Computed values

Formula	Space group	System	Method	Result	measured
PtNiCuRu	Pmmm, No. 47	-	WC	density of states within about 0.4 eV of the Fermi level 1.511 states/eV per atom	-
PtAu3	C2/m	+2.4% biaxial strain in the (001) plane, other dimensions held	SevenNet-l3i5 (machine-learned potential)	energy relative to the unstrained cell 20.38 meV/atom; mean in-plane stress, positive in tension 7.190 GPa	-
TiVGaAl	Pmmm, No. 47	-	DFT-HSE06	transverse speed of sound in a polycrystal 3.746 km/s; elastic Debye temperature 506.0 K	-
InNbO4	P2/c	-	DFT-HSE06	lattice constant a 4.844 Å; lattice constant b 5.791 Å; lattice constant c 5.140 Å; density 6.260 g/cm³; mean distance to the nearest neighbour 1.946 Å; β of the conventional cell 91.11 °	a = 4.836, b = 5.771, c = 5.144 Å (powder X-ray diffraction, on the paper's own axes)